{"formula": "orthorhombic ZnMgSeTe", "sg": "Pmm2", "xc": "DFT (LDA)", "enthalpy of formation [eV per atom]": -0.7}
{"formula": "pyrite-type palladium disulfide", "sg": "Pa-3", "xc": "PET-OMAD-S (machine-learned potential)", "lowest optical-branch frequency at the BZ center (negative for an imaginary mode) [cm-1]": 87.57}
{"formula": "trigonal AlGaInAs3", "sg": "P3m1", "xc": "DFT-PBE", "cell volume per atom [Å³ per atom]": 26}
{"formula": "tetragonal SnPbBa2O6", "sg": "P4/mmm", "case": "ε_biax = +3% in the (001) plane", "xc": "PET-OMAD-S (machine-learned potential)", "cell volume per atom [Å³ per atom]": 16}
{"formula": "tetragonal CoNiSi2", "sg": "P4/mmm", "xc": "DFT-PBEsol", "ρ_calc [g/cc]": 6.767, "mean nearest-neighbor separation [Å]": 2.393, "a [Å]": 2.774, "length of lattice vector c [Å]": 5.541, "mean Ni-site bond distance (CN = 14) [Å]": 2.570}
{"formula": "ε-titanium hydride", "xc": "DFT-PBEsol", "calculated band gap E_g [eV]": 0.0, "observed": "TiH2 (Fm-3m): band gap 0 eV (metallic, no gap)"}
{"formula": "rhombohedral InTlP2", "sg": "R3m", "case": "ε_biax = +1% in the (11-20) plane", "xc": "PBE+D3", "calculated band gap E_g [eV]": 0.0}
{"formula": "trigonal ZnMgSe2", "sg": "P3m1", "case": "under uniaxial strain of +2.25% in the [0001] direction", "xc": "DFT-PBEsol", "a [Å]": 4.060, "length of lattice vector c [Å]": 6.862, "ρ_calc [g/cc]": 4.197, "mean nearest-neighbor separation [Å]": 2.485, "shortest Zn–neighbor distance in the first coordination shell [Å]": 2.460, "first-shell Zn bond distance (max.) [Å]": 2.484}
{"formula": "wurtzite cadmium selenide", "xc": "revTPSS", "cell volume per atom [Å³ per atom]": 29, "observed": "volume 28.05 Å³/atom (diffraction)"}
{"formula": "rhombohedral SnSc2CaO6", "sg": "R-3", "xc": "RPBE", "calculated band gap E_g [eV]": 3.9}
{"formula": "tetragonal GeSi2", "sg": "I-4m2", "case": "+2% strain along [001], no Poisson relaxation", "xc": "GFN1-xTB (tight binding)", "lowest optical-branch frequency at the BZ center (negative for an imaginary mode) [cm-1]": 84.18}
{"formula": "trigonal CdGeSb2Te5", "sg": "P3m1", "case": "ε_biax = -1.5% in the (0001) plane", "xc": "rev-vdW-DF2", "lattice strain perpendicular to the (0001) planes [%]": 1.599}